{"formula": "PbSi3C2Ge2", "sg": "Cmm2, no. 35", "case": "at 5 GPa", "xc": "r²SCAN", "calculated electronic band gap [eV]": 0.00}
{"formula": "InSc5N6", "sg": "Cmmm, no. 65", "xc": "PBE", "calculated electronic band gap [eV]": 0.39}
{"formula": "ZnMgO2", "sg": "R-3m, no. 166", "case": "-1.6% uniaxial strain along [1-100]", "measured": "Mg0.5Zn0.5O (alloy): band gap 4.5 eV (film, metastable solid solution)", "xc": "rev-vdW-DF2", "calculated electronic band gap [eV]": 2.36}
{"formula": "LiGaCl4", "sg": "C2/m", "case": "-1.5% uniaxial strain along [010]", "xc": "HSE06@PBE", "calculated electronic band gap [eV]": 4.53}
{"formula": "NiSe", "sg": "P4_2/mmc, no. 131", "case": "+3% uniaxial strain along [001], other dimensions held", "xc": "r²SCAN", "calculated electronic band gap [eV]": 0.00}
{"formula": "BiSbSe2Te", "sg": "C2/m, no. 12", "case": "-3% uniaxial strain along [001]", "measured": "unstrained BiSbSe2Te (tetradymite solid solution, R-3m): band gap 0.3 eV (77 K, scanning tunneling spectroscopy)", "xc": "revPBE+D3(BJ)", "calculated electronic band gap [eV]": 0.19}
{"formula": "Ni2CoRu", "sg": "R-3m, no. 166", "xc": "PBEsol", "calculated electronic band gap [eV]": 0.00}
{"formula": "Mg6GaSb", "sg": "Pmm2", "xc": "PBEsol", "calculated electronic band gap [eV]": 0.00}
{"formula": "MgSi2", "sg": "R-3m, no. 166", "case": "+0.8% uniaxial strain along [0001]", "xc": "r²SCAN", "calculated electronic band gap [eV]": 0.00}
{"formula": "HfVN2", "sg": "P4/mmm", "case": "spins ferromagnetic", "xc": "r²SCAN", "calculated electronic band gap [eV]": 0.00}
{"formula": "ZnCaO2", "sg": "R-3m, no. 166", "case": "R3m order with 50% unlike pairs", "xc": "PBEsol", "calculated electronic band gap [eV]": 2.74}
{"formula": "Pd2Co3", "sg": "I4/mmm, no. 139", "case": "spins ferromagnetic", "xc": "SCAN", "calculated electronic band gap [eV]": 0.00}
{"formula": "wurtzite AlAs", "sg": "P6_3mc, no. 186", "measured": "AlAs (sphalerite, F-43m): band gap 2.23 eV (298 K)", "xc": "HSE06+D3(BJ)", "calculated electronic band gap [eV]": 2.41}
{"formula": "PbSnO3", "sg": "I4/m", "case": "-3% biaxial strain in the (001) plane", "measured": "unstrained PbSnO3 (Fd-3m): band gap 2.8 eV (powder, UV-vis diffuse reflectance)", "xc": "HSE06@PBE", "calculated electronic band gap [eV]": 2.58}
{"formula": "MoW2HfN4", "sg": "P3m1, no. 156", "case": "+3% shear strain between [1-100] and [11-20]", "xc": "AM05", "calculated electronic band gap [eV]": 0.00}
{"formula": "AlGa3N4", "sg": "Pm, no. 6", "case": "-3% biaxial strain in the (001) plane", "measured": "Al0.25Ga0.75N (alloy, amorphous): optical gap 4.1 eV (film, from transmission cutoff near 300 nm, UV-visible transmission)", "xc": "PBEsol", "calculated electronic band gap [eV]": 2.55}